Simulation summary

[PET-OMat-S (machine-learned potential)] In7GaP2As6 (Pmm2), -1% (001) biaxial strain: E(ε) − E(0) = 1.332 meV per atom, mean in-plane stress σ_∥ (positive = tensile) = -0.767 GPa
[DFT-PBEsol] gallium aluminum nitride (GaAl2N3) (Imm2): energy at which optical absorption first reaches 10 per micrometre = 4.366 eV, optical reflectivity at a wavelength of 589 nm = 16.21 %, real part of the complex refractive index at 589 nm = 2.348, extinction coefficient k at 589 nm = 0.000, real part of the complex refractive index at 193 nm = 3.055, extinction coefficient k at 193 nm = 1.175 [experimental value: GaAl2N3 (alloy, P63mc): refractive index = 2.174 (film, in the basal plane, prism coupling at 632.8 nm)]
[DFT-r2SCAN] Y2InGa2N5 (I4mm): calculated direct band gap = 0.922 eV
[DFT-r2SCAN] Al2Zr2TeSe (P4mm): optical reflectivity at a wavelength of 589 nm = 58.67 %, real part of the complex refractive index at 589 nm = 2.641, extinction coefficient k at 589 nm = 3.507, real part of the complex refractive index at 193 nm = 1.578, extinction coefficient k at 193 nm = 2.368
[DFT-PBEsol] potassium rubidium copper bromide (KRb5Cu2Br4) (C2/m), using the KRb5Au2Br4 cell parameters (remark: doubtful): electron band mass = 0.75 m_e
[PBEsol+DMFT] intermetallic CoCu6 (R-3m): maximum PM-phase persistent d-shell moment = 0.905 μ_B, largest equal-time local magnetic moment of any d shell = 1.613 μ_B, effective mass enhancement = 2.248
[DFT-r2SCAN] RuNb3C2N2 (P3m1): formation energy per atom = -0.48 eV atom⁻¹
[rigid-ion Morse (force field)] kyanite (Al2SiO5) (P-1), -1.6% uniaxial strain along [100]: average volume per atom = 9.0 Å³ per atom [experimental value: unstrained Al2SiO5 (P-1): volume = 9.19 Å³/atom (diffraction)]
[rVV10] C4Cl4S3 (P-1): average volume per atom = 20.3 Å³ per atom [experimental value: volume = 21.18 Å³/atom (180 K, diffraction)]
[TM] 1T-NbSe2 (P-3m1): calculated bandgap energy = 0.00 eV [experimental value: NbSe2 (trigonal prismatic polymorph): band gap = 0 eV (a metal, no gap)]
[SevenNet-l3i5 (machine-learned potential)] SnSb3 (R-3m), -2% uniaxial strain along [11-20]: E(ε) − E(0) = 1.445 meV per atom, applied uniaxial stress (σ > 0 for tension) = -0.719 GPa
[r²SCAN+rVV10] zinc chromium sulfide (Zn2CrS4) (P1) (remark: not the ground state): net spin moment = 0.29 Bohr magnetons per atom
[DFT-r2SCAN] intermetallic TiTa (Pmmn): average volume per atom = 17.6 Å³ per atom
[DFT-PBEsol] monoclinic Cu2SiS3 (Cc), at 5 GPa: average volume per atom = 16.3 Å³ per atom
[PET-OMat-S (machine-learned potential)] intermetallic Sc2Zr3Co2 (C2/m): bulk modulus K = 86 GPa
[DFT-HSE06] CaSnTeO6 (P312), uniaxially strained by +3% along [1-100], zero transverse strain: calculated direct band gap = 4.599 eV, hole effective mass (harmonic mean over directions) = 3.721 m_e, E(ε) − E(0) = 8.655 meV per atom, applied uniaxial stress (σ > 0 for tension) = 7.214 GPa
[DFT-r2SCAN] γ-FeSi2: DOS within ~0.2 eV of E_F = 0.844 states/eV per atom, mean Fermi velocity ⟨v_F⟩ = 4.270 10⁵ m/s
[DFT-r2SCAN] rubidium lithium gold bromide (RbLiAuBr4) (Pmmm): average volume per atom = 31.7 Å³ per atom
[DFT-r2SCAN] magnesium yttrium telluride (Mg3YTe4) (Cmmm), +2% (001) biaxial strain: optical reflectivity at a wavelength of 589 nm = 19.33 %, real part of the complex refractive index at 589 nm = 2.551, extinction coefficient k at 589 nm = 0.202, real part of the complex refractive index at 193 nm = 1.374, extinction coefficient k at 193 nm = 2.344
[DFT-r2SCAN] AuIn3Sb2Te2 (P-4m2): formation energy per atom = -0.27 eV atom⁻¹
[GLLB-SC] cadmium magnesium selenide (CdMg5Se6) (P3m1): calculated bandgap energy = 3.29 eV
[PET-OMat-S (machine-learned potential)] K2AgAuS2 (P-6m2), P-6m2 order with 50% unlike pairs: average volume per atom = 25.9 Å³ per atom
[DFT (LDA)] intermetallic Nb2Ni (I4/mcm) (remark: doubtful: it includes the strain energy of another functional's geometry): formation energy per atom = -0.16 eV atom⁻¹
[BEEF-vdW] scandium indium hafnium selenide (Sc3In3HfSe8) (R-3m): formation energy per atom = -1.24 eV atom⁻¹